Simulation summary

With GW (G₀W₀@LDA), we obtain for CsSr2AsI2 (P-6m2) a computed Eg (direct) of 1.054 eV.

Calculations on ordered InTe0.6S0.4 (I4/mmm, No. 139) (uniaxial strain ∥ [100]: -4.5%) with PBE+D4 yield a computed VBM–CBM gap of 0.00 eV.

Calculations on ordered Ge1.5Si1.5N4 (P-6, No. 174) (+2% (0001) biaxial strain, out-of-plane dimension fixed) with PET-OMAD-S (machine-learned potential) (remark: without LO-TO splitting) yield an ω_max(Γ) of 921 cm⁻¹.

In experiments on BN (hexagonal, P63/mmc), the formation enthalpy is -60.7 kcal/mol, or -1.32 eV/atom (298 K, combustion calorimetry). With rev-vdW-DF2, we obtain for BN (P63/mmc) (started as NiAs type) an E_form of 0.41 eV/atom.

With HSE03, we obtain for silver chromium disulfide (AgCrS2) (R3m, No. 160) (uniaxial strain ∥ [0001]: +2%) a net spin moment of 0.75 μ_B/atom.

With SevenNet-0 (machine-learned potential), we obtain for Ga3PAsSb (Imm2, No. 44) a wavenumber of the lowest-lying optical phonon at the Brillouin zone centre (negative if imaginary) of 61.57 cm⁻¹.

With PBEsol, we obtain for bcc indium metal an electronic density of states near the Fermi level (within about 0.2 eV) of 0.448 states/eV per atom, an average Fermi velocity of 15.42 10⁵ m/s, an elastic stiffness coefficient c11 of 44.84 GPa, an elastic stiffness coefficient c12 of 47.14 GPa and an elastic stiffness coefficient c44 of 11.48 GPa.

Calculations on YRe2SiC (Cmcm, No. 63) ([010]–[001] shear strain: +2.4%) with PBE yield an electronic density of states near the Fermi level (within about 0.2 eV) of 0.416 states/eV per atom.

With r2SCAN+rVV10, we obtain for ordered GeS0.5Se0.5 (P1, No. 1) a directionally averaged hole effective mass (harmonic mean) of 0.976 m_e and a relative energy E_rel (reference: Pm ordering) of -0.034 meV atom⁻¹.

Calculations on trilithium bismuthide (Li3Bi) (P63/mmc, No. 194) (uniaxial strain ∥ [11-20]: +0.8%) with PBEsol (remark: doubtful) yield a direction-averaged optical dielectric constant of 10.06.

With LDA, we obtain for InGaNSb (Pmc21, No. 26) (uniaxial strain ∥ [001]: +2%) an electronic density of states near the Fermi level (within about 0.2 eV) of 0.127 states/eV per atom, a ΔE vs. the undeformed cell of 3.239 meV atom⁻¹ and an applied uniaxial stress (σ > 0 for tension) of 2.524 GPa.

Calculations on HgMgSeTe (R3m, No. 160) ([11-20]–[0001] shear strain: +4.5%) with PBEsol (remark: without LO-TO splitting) yield an ω_max(Γ) of 251 cm⁻¹.

Calculations on ordered Sn0.5Ge0.5Se (Pmn21, No. 31) (biaxially strained by +1.2% in the (010) plane) with rev-vdW-DF2 yield a computed VBM–CBM gap of 0.58 eV.

Calculations on rock-salt aluminium arsenide (Fm-3m, No. 225) (+3% (001) biaxial strain, out-of-plane dimension fixed) with PET-OMAD-S (machine-learned potential) yield a ΔE vs. the undeformed cell of 18.92 meV atom⁻¹ and a mean in-plane normal stress in the tension-positive convention of 5.132 GPa.

Experiment gives ZnS (F-43m) a volume of 20.51 Å³/atom (diffraction). With BLYP, we obtain for zinc-blende ZnS (F-43m) a cell volume per atom of 21.3 A^3/atom.

With PBEsol, we obtain for GaInAl2O6 (P-3m1) a bulk modulus B of 205 GPa.

With PBE+D3(BJ), we obtain for ordered GaTe0.5Se0.5 (P-6m2, No. 187) a wavenumber of the lowest-lying optical phonon at the Brillouin zone centre (negative if imaginary) of 18.98 cm⁻¹.

With LDA, we obtain for Hf2AlTiC4 (Pmmm, No. 47) (uniaxial strain ∥ [100]: +1%) an a of 3.187 Å, a length of lattice vector b of 4.389 Å, a c of 6.318 Å, a ρ of 9.017 g cm⁻³, a ⟨dNN⟩ of 2.195 Å and a distance from hafnium to the closest atom in its first coordination shell of 2.196 Å.

Calculations on In3AlP3As (Amm2, No. 38) with PBE (remark: doubtful: it includes the strain energy of another functional's geometry) yield a relative energy E_rel (reference: Cm ordering) of 0.735 meV atom⁻¹.

Calculations on a 2D sheet of BiSb3Te6 (biaxially strained in plane by +3%) with PBE yield a ⟨dNN⟩ of 3.058 Å, a thickness t measured between outermost atomic centres of 7.244 Å, a distance from bismuth to the closest atom in its first coordination shell of 3.122 Å and a maximum first-shell Bi–neighbour separation r_max of 3.255 Å.

With LDA, we obtain for ZrTaN2 (P-6m2, No. 187) an E_form of -1.82 eV/atom.

Calculations on Ga3P2As (Cm, No. 8) with GFN1-xTB (tight binding) yield a cell volume per atom of 22.9 A^3/atom.

In experiments on unstrained BaSnO3 (Pm-3m), the smallest direct gap is 3.5 eV (single crystal, onset of direct absorption, approximate, ellipsometry). With PBEsol, we obtain for cubic barium tin oxide (Pm-3m, No. 221) (uniaxial strain ∥ [110]: +0.75%) a computed Eg (direct) of 1.275 eV.

Calculations on WMoS2Se2 (Cm, No. 8) ([010]–[001] shear strain: +2.4%) with PBE+D3(BJ) (remark: without LO-TO splitting) yield an ω_max(Γ) of 429 cm⁻¹.

In experiments on unstrained NaNO2 (Imm2), the volume is 13.92 Å³/atom (diffraction). Calculations on sodium nitrite (NaNO2) (Imm2, No. 44) (biaxially strained by -2.4% in the (100) plane) with PBEsol yield a cell volume per atom of 13.0 A^3/atom.

With SevenNet-0 (machine-learned potential), we obtain for K2AgGaCl6 (Fm-3m, No. 225) an E_form of -1.38 eV/atom.

In experiments on unstrained SiO2 (P6222), the volume is 13.23 Å³/atom (diffraction). With non-SCC DFTB (tight binding), we obtain for SiO2 (P6222) (-1.5% biaxial strain in the (0001) plane) a cell volume per atom of 12.9 A^3/atom.

Calculations on SnPbGeSi3N8 (Pm, No. 6) (biaxially strained by +1% in the (001) plane) with PBE yield an effective mass of electrons of 0.34 m_e.

With GFN1-xTB (tight binding), we obtain for In5PAs3Sb (R3m, No. 160) a cell volume per atom of 28.9 A^3/atom.

Calculations on a 2D sheet of Nb2NiS5 with PBE yield a vacuum work function of 5.63 eV.

Calculations on MnFeNi6 (Cmmm, No. 65) (+3% (001) biaxial strain, out-of-plane dimension fixed) with PBEsol yield a ⟨dNN⟩ of 2.496 Å, a distance from manganese to the closest atom in its first coordination shell of 2.508 Å and a maximum first-shell Mn–neighbour separation r_max of 2.568 Å.

Calculations on In2GaAlSb4 (Pm, No. 6) with PBEsol yield an E_form of -0.09 eV/atom.